DFT-LDA predicts that the hafnium zirconium oxide HfZr₃O₈ (space group P-42m, tetragonal) has a ΔH_f of -3.96 eV per atom.
SevenNet-0 (machine-learned potential) gives the gallium aluminum phosphide GaAlP₂ (space group R3m, rhombohedral) (in the unit cell of GaAlAs₂) (remark: without LO-TO splitting) a highest Γ-point phonon frequency of 332 cm⁻¹.
PBE0@PBE predicts that a sheet of Sb2SeTe2 (remark: doubtful) has an E_vac − E_CBM of 3.80 eV.
LDA (VWN) gives SiSn (space group Pm-3m, cubic) a calculated VBM–CBM gap of 0.00 eV.
GGA-PBE gives NbVW₂Ge₄Si₄ (space group Pmmm, orthorhombic) a cell parameter a of 4.641 angstrom, a b of 4.652 angstrom, a c-axis length of 8.136 angstrom, a ρ of 8.645 g/cm^3, a mean nearest-neighbor separation of 2.649 angstrom and a shortest bond length from W to its first coordination sphere of 2.652 angstrom.
GGA-PBE gives the beryllium palladium fluoride BePdF₆ (space group R-3, rhombohedral) (biaxially strained by -2.4% in the (0001) plane) an atomic volume of 10.3 Å³ per atom.
HSE06@PBE predicts that a sheet of SiP has a valence band maximum below the vacuum level of 6.20 eV.
PBE+D3(BJ) gives In₃GaSe₃S (space group P3m1, trigonal) ([1-100], [0001] shear strain component = +2.25%) a calculated VBM–CBM gap of 0.41 eV.
r²SCAN+rVV10 predicts that AuIn4 (space group C2/m) (-1.6% uniaxial strain along [010]) has a D(E) averaged from about 0.2 eV below to about 0.2 eV above E_F of 0.375 states/eV per atom.
PET-OMAD-S (machine-learned potential) gives the tantalum vanadium tungsten nitride Ta₃VW₂N₆ (space group Pmm2, orthorhombic) (biaxially strained by +1.5% in the (001) plane) an atomic volume of 10.3 Å³ per atom.
AM05 predicts that wurtzite SiC (biaxially strained by +2.4% in the (10-10) plane) has a harmonic average of the effective mass of holes over crystal directions of 0.654 m₀, a strain energy of 19.83 meV atom⁻¹ and a mean biaxial stress (tension positive) of 12.14 GPa. When unstrained SiC (α, P63mc) is measured, the hole mass is 1 m_e (weighted average).
MACE-MPA-0 (machine-learned potential) predicts that the strontium magnesium zinc nitride SrMgZnN₂ (space group P2/c, monoclinic) has a ΔH_f of -0.51 eV per atom.
MACE-MPA-0 (machine-learned potential) gives W₆IrPt intermetallic (space group P4/mmm, tetragonal) an incompressibility of 286 GPa.
PET-OMat-S (machine-learned potential) predicts that 1T-RhTe₂ (remark: without LO-TO splitting) has a highest Γ-point phonon frequency of 184 cm⁻¹.
DFT-LDA gives HfNF (space group F-43m, cubic) (remark: doubtful) a harmonic average of the effective mass of holes over crystal directions of 1.087 m₀.
DFT-LDA gives SnSi₃Ge₄ (space group Cm, monoclinic) (biaxially strained by +1.5% in the (100) plane) a D(E) averaged from about 0.2 eV below to about 0.2 eV above E_F of 0.035 states/eV per atom.
MACE-MPA-0+D3(BJ) (machine-learned potential) gives the gallium aluminum antimonide GaAl₂Sb₃ (space group P3m1, trigonal) an atomic volume of 28.9 Å³ per atom.
PET-OMat-S (machine-learned potential) gives PbSi3C2Ge2 (space group P3m1) an elastic stiffness constant C44 of 48.89 GPa, a Poisson's ratio (Voigt–Reuss–Hill average) of 0.254, a polycrystalline longitudinal elastic wave velocity v_l of 5.424 km s⁻¹, a transverse sound velocity v_t of the polycrystalline aggregate of 3.115 km s⁻¹ and a Debye characteristic temperature from elastic data of 392.5 K.
rev-vdW-DF2 gives PbWS₂Se₂ (space group P2/m, monoclinic) (+1.6% strain along [001], no Poisson relaxation) a calculated VBM–CBM gap of 0.00 eV.
SCAN gives HAlO₂ (space group Pa-3, cubic) (+1.6% strain applied along the [001] axis) an atomic volume of 6.7 Å³ per atom. Experimentally, unstrained HAlO2 (Pnma) has a volume of 7.38 Å³/atom (diffraction).
LAK gives the tantalum titanium silicide Ta₃TiSi₈ (space group C222, orthorhombic) (+1.2% strain applied along the [010] axis) a D(E) averaged from about 0.4 eV below to about 0.4 eV above E_F of 0.276 states/eV per atom, a strain energy of 1.844 meV atom⁻¹ and a uniaxial stress (+ tensile, − compressive) of 3.397 GPa.
SevenNet-l3i5 (machine-learned potential) predicts that ZrGeO₄ (space group P-42₁m, tetragonal) has an elastic stiffness constant C44 of 94.30 GPa, a Poisson's ratio (Voigt–Reuss–Hill average) of 0.289, a polycrystalline longitudinal elastic wave velocity v_l of 7.656 km s⁻¹, a transverse sound velocity v_t of the polycrystalline aggregate of 4.173 km s⁻¹ and a Debye characteristic temperature from elastic data of 613.8 K.
PBE0 gives cinnabar-type CdTe (space group P3₂21, trigonal) a calculated VBM–CBM gap of 1.39 eV. In experiments on CdTe (F-43m), the band gap is 1.45 eV (298 K).
revPBE predicts that Cs4SnS4 (space group P-43m) has a ΔH_f of -0.96 eV per atom.